compound  symmetry  system  experiment  functional  remark  ionization potential (IP) [eV]
Ag₂Ba₂NiO₂Se₂ (103)  I4/mmm  terminated by a half layer of OSe₂ over BaAg, from the bulk band edges  -  HSE06 hybrid DFT  -  5.04
Fe₂Mg₃O₇ (110)  Cmc2₁  terminated by O over Mg and O, from the bulk band edges  -  HSE06 hybrid DFT  -  6.84
BaN₆ (011)  P2₁/m  terminated by 4 N over N, from the bulk band edges  -  HSE06 hybrid DFT  -  6.84
Ca₂O₈SrV₂ (011̄5)  R3̄  terminated by O over O and O, from the bulk band edges  -  r2SCAN meta-GGA  -  7.59
B₆Ba₆O₁₈SrZr (022̄1)  R3̄  terminated by 2 O over B, from the bulk band edges  -  r2SCAN meta-GGA  -  5.82
B₂Fe (100)  Pnma  terminated by 2 B over Fe, from the bulk band edges  -  r2SCAN meta-GGA  -  5.43
Se₄Tl₃V (110)  I4̄3m  terminated by a half layer of Tl over Se, from the bulk band edges  -  r2SCAN+rVV10  -  5.38
O₃SrTi (100)  P4mm  terminated by SrO over TiO₂, from the bulk band edges  O3SrTi (cubic perovskite, Pm-3m): ionisation energy = 7.5 eV ((001) face, photoelectron spectroscopy)  r2SCAN meta-GGA  -  3.67
ZnInGaO4  Cmcm  (010) surface, ending in half a plane of In2O4 over ZnGa, from the bulk band edges  -  r2SCAN meta-GGA  -  6.86
MoO₆Si₂ (111̄)  C2/c  terminated by O over Si, from the bulk band edges  -  r2SCAN+U  -  7.47
SrCu(OH)₄·H₂O (101̄)  P2/c  terminated by H over a half layer of O and Cu, from the bulk band edges  -  HSE06 hybrid DFT  -  6.16
Mo₂O₈PrTl (112)  P4/nnc  terminated by O over O, from the bulk band edges  -  HSE06 hybrid DFT  4f levels left out  7.72
O₂RbSc (0001)  R3̄m  terminated by a half layer of Rb over O, from the bulk band edges  -  r2SCAN meta-GGA  The ionisation energy lies outside the usual range, so it may be wrong  1.24
FeSi-type GeRu (110)  -  terminated by Ge over GeRu, from the bulk band edges  -  HSE06 hybrid DFT  -  5.01
Mn₂S₄Sn (010)  Cmmm  terminated by a half layer of SnS₂ over Mn₂S₂, from the bulk band edges  -  r2SCAN meta-GGA  -  5.60
Ca5As4P4  C2/m  (110) surface, ending in P over As, from the bulk band edges  -  HSE06 hybrid DFT  -  5.05